First-principles data

- monoclinic Sc2Cu2S3Te (C2): PET-OMat-S (machine-learned potential) atomic volume 20 Å3/atom
- tetragonal Pd2LaMgLi (I-4m2): vdW-DF-cx DOS near E_F (about ±0.2 eV) 0.483 states/eV per atom
- Zr2RuSi2 (Immm): DFT-r2SCAN lowest ω_opt(Γ) (< 0 if imaginary) 149.8 1/cm
- hexagonal InNb4C2Te (P-6m2): SevenNet-l3i5 (machine-learned potential) enthalpy of formation -0.5 eV atom⁻¹
- monoclinic Sn3Ga4GeSe4 (Cm): r2SCAN+D3(BJ) theoretical bandgap 0.0 eV
- cubic Fe5Hf (F-43m), ε = +3.6% along [110], all other strain components zero: DFT (LDA) net spin moment 1.8 μ_B/atom
- InBiO4 (P2/c), +3% biaxial strain in the (001) plane, other dimensions held: DFT-r2SCAN lowest ω_opt(Γ) (< 0 if imaginary) 103.3 1/cm
- InGaAlVAs4 (Pm), +0.8% uniaxial strain along [100]: DFT-PBEsol lowest ω_opt(Γ) (< 0 if imaginary) 38.94 1/cm
- tetragonal AlPdRh2 (P4/mmm): DFT-HSE06 theoretical bandgap 0.0 eV
- tetragonal Zn3MgTe4 (P-42m), fixed MnZn3Te4 cell: DFT-PBEsol avg. NN distance r_NN 2.626 Å, mean Mg-site bond distance (CN = 4) 2.721 Å
- orthorhombic MoLuN3 (Ama2): PET-OMat-S (machine-learned potential) VRH shear modulus G 56.99 GPa, aggregate Young's modulus Y (VRH) 150.1 GPa, VRH Poisson's ratio 0.317, polycrystalline longitudinal sound velocity 5.381 km/s, polycrystalline transverse sound velocity 2.783 km/s, Θ_D (elastic) 383.7 K
- B2 CdLa: DFT-PBEsol DOS near E_F (about ±0.2 eV) 1.289 states/eV per atom, Fermi-surface average of v_F 3.242 10⁵ m/s, free-carrier plasma energy averaged over all directions 4.269 eV, direction-averaged ρλ 12.05 10⁻¹⁶ Ω m²
- orthorhombic ZnCu2SiS2Se2 (Fmm2), pressurized to 4 GPa: DFT-HSE06 lattice parameter a 7.438 Å, unit cell dimension b 7.585 Å, c-axis lattice parameter 10.71 Å, density 4.865 g/cm^3, avg. NN distance r_NN 2.226 Å, minimum first-shell distance around Si 2.140 Å
- orthorhombic AlFeReCr (Pmmm): mTASK theoretical bandgap 0.0 eV
- Sr2PbO4 (I4/mmm): RS-DDH+SOC theoretical lowest direct bandgap 3.799 eV [observed: Sr2PbO4 (Pbam): optical gap = 1.75 eV (roughly, at room temperature, by diffuse reflectance, on a powder)]
- face-centered tetragonal In, ε_[001] = +2%, uniaxial: DFT-HSE06 DOS near E_F (about ±0.2 eV) 0.365 states/eV per atom, Fermi-surface average of v_F 17.80 10⁵ m/s
- triclinic Si3GeTe4I4 (P1), (010) plane strained biaxially by -1.5%: rVV10 (remark: without LO-TO splitting) highest optical phonon frequency at Γ 454 1/cm
- orthorhombic GaCu5 (Cmmm): DFT-r2SCAN lowest ω_opt(Γ) (< 0 if imaginary) 145.3 1/cm
- monoclinic Pt2WS6 (C2/m): r2SCAN+rVV10 atomic volume 20 Å3/atom
- wurtzite BP (P63mc), -2% biaxial strain in the (0001) plane: DFT-r2SCAN atomic volume 11 Å3/atom [observed: unstrained BP (F-43m): volume = 11.68 Å³/atom (diffraction)]
- tetragonal GeSi3 (I-42d), ε_[100] = +3%, uniaxial: DFT-r2SCAN theoretical bandgap 0.6 eV
- orthorhombic HgMnS2 (Pmc21): DFT-r2SCAN (remark: not the ground state) net spin moment 1.2 μ_B/atom
- YAlCO (P63mc): GW (G0W0@HSE06) theoretical lowest direct bandgap 3.507 eV
- monoclinic Ga4B2N4AsP (Cm): rSCAN effective mass of electrons 0.23 m0